compound; symmetry; system; theory; remark; result; observed
HfZrN2; P-6m2; (11-20) surface, 6.3 Å film; optB88-vdW; -; theoretical band-gap energy 0.0 eV; -
La2RuAgC; P4/mmm; neutral La antisite on the Ru site, supercell size: 30 atoms; r2SCAN+SOC; -; DOS near EF (about ±0.4 eV) 0.605 states/eV per atom; -
AgAl; Pm-3m; -; HSE06; -; theoretical band-gap energy 0.0 eV; -
La2PdCuGe2(11-20) surface; P-6m2; film thickness 8.6 Å; HSE06; -; theoretical band-gap energy 0.0 eV; -
TlNiGaF6; P312; neutral F monovacancy, 27 atoms per supercell, pure elements as reference; BEEF-vdW; doubtful: it includes the strain energy of another functional's geometry; formation enthalpy 4.4 eV; -
Ni2B; I4/mcm; -; r2SCAN; -; "lattice parameter a 4.927 Å; unit cell dimension c 4.216 Å"; a = 4.991, c = 4.247 Å (XRD)
ScNiSn; -; (100) thin film, thickness ~10 Å, Si replacing the outermost Sn atoms; r2SCAN; -; DOS near EF (about ±0.2 eV) 0.515 states/eV per atom; -
KRb2SnPbCl8; P-1; -; PBEsol; -; E_f -1.5 eV atom⁻¹; -